Crystal, Space group, System, Method, Remark, Result, measured
hcp Cu, -, -, GGA-PBE, -, mean atomic volume 11.9 A^3/atom, Cu (Fm-3m): volume 11.83 Å³/atom (diffraction)
M'-O₄TaY, -, -, GGA-PBE, -, Ta–neighbour distance averaged over the 4 closest atoms 1.935 Å, -
AsCdSe₃, "R3̄, rhombohedral", -, r2SCAN+D3(BJ), -, single-crystal elastic constant C33 29.70 GPa; single-crystal elastic constant C44 8.93 GPa; VRH Poisson's ratio 0.262, -
palladium nickel silicide (PdNiSi₂), "Pmn2₁, orthorhombic", "(010) slab, slab thickness = 10.7 Å", LDA, -, theoretical Eg 0.00 eV, -
rubidium iron chloride (RbFeCl₃), "P6₃/mmc, hexagonal", -, LDA, -, DOS within ~0.2 eV of EF 1.167 states/eV per atom; spin polarisation in the vicinity of the Fermi level -100 %; largest single-site spin moment (m_max) 3.365 Bohr magnetons, "ordered moment 2 μB (for Fe, 1.6 K, neutron powder diffraction)"
Ta-W compound TaW₂, "P3̄m1, trigonal", "(101̄0) slab, slab thickness = 7.9 Å", EAM (force field), -, γ_surf 2.82 J/m², -
SrSnF4, R-3m, "S substituting for F (next to 3 Sn and 1 Sr), 1 in 16", AM05, -, theoretical max. energy gap near EF 2.774 eV; theoretical energy of the lowest unoccupied state relative to the highest occupied state 0.000 eV, -
LaIBr, P-6m2, "neutral I vacancy, 24-atom cell, from the pure elements", PET-OMat-S (machine-learned potential), doubtful: it includes the strain energy of another functional's geometry, formation energy E_f 3.01 eV, -